First-principles data

PET-OMAD-S (machine-learned potential) gives MgZn$_{2}$O$_{3}$ (space group Cm, No. 8) a volume of 11.8 Å³ per atom.

MACE-MPA-0 (machine-learned potential) gives SrIr2 (space group Fd-3m) (-1% biaxial strain in the (001) plane) a volume of 19.2 Å³ per atom.

r2SCAN gives α-Mg$_{3}$Sb$_{2}$ (under biaxial strain of -1.5% in the (0001) plane) a volume of 25.6 Å³ per atom. Experiment gives unstrained Mg3Sb2 (P-3m1) a volume of 26.18 Å³/atom (diffraction).

PET-OMat-S (machine-learned potential) gives Li$_{2}$CdGe (space group Fm$\bar{3}$m, No. 225) a volume of 16.6 Å³ per atom.

GFN1-xTB (tight binding) gives Al$_{5}$GaP$_{6}$ (space group P31m, No. 157) (under biaxial strain of +1.6% in the (0001) plane) a volume of 22.1 Å³ per atom.

PBEsol gives ScGaO3 (space group R3c) a volume of 10.6 Å³ per atom.

MACE-MPA-0 (machine-learned potential) gives ordered BaSe$_{0.75}$S$_{0.25}$ (space group Pm$\bar{3}$m, No. 221) a volume of 36.3 Å³ per atom.

MACE-MPA-0 (machine-learned potential) predicts that β-Mn$_{2}$V$_{2}$O$_{7}$ (space group C2/m, No. 12) (-2.4% axial strain in the [010] direction) has a volume of 13.4 Å³ per atom. In the lab, unstrained Mn2V2O7 (C2/m) shows a volume of 12.85 Å³/atom (diffraction).

PET-MAD-S 1.6 (machine-learned potential) gives CaZrRh$_{2}$In$_{10}$ (space group Pmmm, No. 47) (-2.4% axial strain in the [001] direction) a volume of 22.1 Å³ per atom.

PET-OMat-S (machine-learned potential) predicts that CsBiO3 (space group Pm-3m) has a volume of 17.3 Å³ per atom.

revPBE predicts that ZrNbSi$_{4}$ (space group Amm2, No. 38) has a volume of 16.2 Å³ per atom.

PET-OMat-S (machine-learned potential) predicts that Al$_{7}$GaN$_{4}$P$_{4}$ (space group Pm, No. 6) (2 GPa) has a volume of 15.0 Å³ per atom.